DFT results

Compound, Space group, Case, Functional, Remark, Result, experimental value
Hf3Te2, I4/mmm, "Ta substituting for Hf (13-fold site), 1 in 15", r²SCAN+D3(BJ), -, a-axis length 3.666 angstrom; cell parameter along the c axis 18.18 angstrom; mean dopant–neighbour distance over the 13 closest atoms 3.204 angstrom; change in cell volume per atom -0.869 %, -
Sc3Pd2Ni, P4/mmm, "Au substituting for Pd, 1 in 8", r²SCAN+SOC, -, DOS near EF (about ±0.4 eV) 0.646 states/eV per atom, -
(100)-oriented Cs2OsCl5Br surface, "I4mm, tetragonal", 14.6 Å thick, DFT (PBEsol), -, work function Φ 5.2 eV, -
RuCo2NiAl4, "C2, monoclinic", "Ir_Ru defect, 1-in-4 replacement", r²SCAN+rVV10, -, DOS near EF (about ±0.4 eV) 0.291 states/eV per atom; DOS spin polarization near EF 25.96 %; total spin magnetic moment of the cell 3.303 μB; highest spin moment of any atom 0.874 μB, -
Nb4InGaB2, P-6m2, "Ge substituting for In, 1 in 4", r²SCAN+rVV10, -, DOS near EF (about ±0.4 eV) 0.310 states/eV per atom, -
VPd12, "Im-3, cubic", -, HSE06 hybrid DFT, -, Poisson's ratio νH in the Hill approximation 0.369, -
Cd6HgS4Se3, R3m, "In substituting for Cd (site 4 of 6), 1 in 18", HSE06 hybrid DFT, doubtful: it includes the strain energy of another functional's geometry, substitutional energy 1.0 eV, -
Sc9In3N2, P-3m1, -, BEEF-vdW, -, DOS near EF (about ±0.4 eV) 0.840 states/eV per atom, -
Fe3Al2Si3, "P-1, triclinic", -, TASK, -, calculated largest gap near EF 0.424 eV; calculated gap between the highest occupied and lowest unoccupied levels 0.424 eV, "band gap 0.18 eV (polycrystal, Arrhenius plot of resistivity)"
GdPd2O4, "I4_1/a, tetragonal", "neutral B_i defect, supercell size: 28 atoms", DFT (PBEsol), -, DOS near EF (about ±0.4 eV) 0.198 states/eV per atom; DOS spin polarization near EF 2.84 %; total spin magnetic moment of the cell 27.94 μB; highest spin moment of any atom 6.853 μB, -
Al2B2P3Sb, R3m, "neutral P vacancy (site 3 of 3), 32-atom cell, from the pure elements", HSE06 hybrid DFT, doubtful: it includes the strain energy of another functional's geometry, energy of formation 2.7 eV, -
In5AsSb4, Cm, -, HSE06 hybrid DFT, -, calculated gap between the highest occupied and lowest unoccupied levels 0.159 eV, -